crystal; symmetry; system; method; remark; result; experimental value
FeCo8; I4/mmm; -; SevenNet-l3i5 (machine-learned potential); -; heat of formation 0.02 eV/atom; -
C2H7N3S2; P-1; -; PBEsol+D3; -; calculated smallest valence-to-conduction band gap at the same k-point 1.432 eV; -
SrNiPt3S5O3; Cm; -; PET-OMat-S (machine-learned potential); without LO-TO splitting; top zone-centre optical mode 500 cm^-1; -
MnCo2Al; P4/mmm; -; mBEEF; doubtful: it includes the strain energy of another functional's geometry; heat of formation -0.43 eV/atom; MnCo2Al (alloy, Pm-3m): formation enthalpy -110.4 kJ/mol (298 K, high-temperature direct synthesis calorimetry)
MnAu3In; P2_1/m; -; r2SCAN; -; "mass density 14.13 g/cm³; mean nearest-neighbour distance 2.819 Å; a 4.967 Å; unit-cell parameter b 4.893 Å; cell length c 7.747 Å; cell angle beta (conventional cell) 108.2 °"; -
Na2TlSbO4; I-42m; -; PBEsol; -; "lowest Γ-point phonon frequency excluding acoustic modes (imaginary reported as negative) 14.20 cm^-1; orientationally averaged electronic relative permittivity εr,∞ 4.120; directionally averaged long-wavelength refractive index 2.030; birefringence Δn (ne − no) -0.028"; -
HfZrOsCo; F-43m; -; r2SCAN+rVV10; -; net magnetization 0.27 Bohr magnetons per atom; -
BaMoO4; I41/amd; -; LDA (VWN); -; calculated energy gap 3.97 eV; BaMoO4 (scheelite, I41/a): optical gap 4.3 eV (powder, solid-state synthesis at 900 C, crystallite size 154 nm, UV-Vis absorption)
Pb2Cd2SnSe5; P-1; under an applied pressure of 2 GPa; PBEsol; doubtful: the gap is so narrow that the bands may be inverted; harmonic mean of the directional hole effective masses 0.305 m_e; -
Cr2NiAu; P4/mmm; +2.4% uniaxial strain along [110], other dimensions held; PBEsol+DMFT; -; calculated energy gap 0.00 eV; -
HgCdSTe; R3m; biaxially strained by +1% in the (0001) plane; rev-vdW-DF2; -; lowest Γ-point phonon frequency excluding acoustic modes (imaginary reported as negative) 14.72 cm^-1; -
BaRh3Pb2; P6/mmm; same cell size and shape as BaRh3Sn2; r2SCAN-L; -; calculated energy gap 0.00 eV; -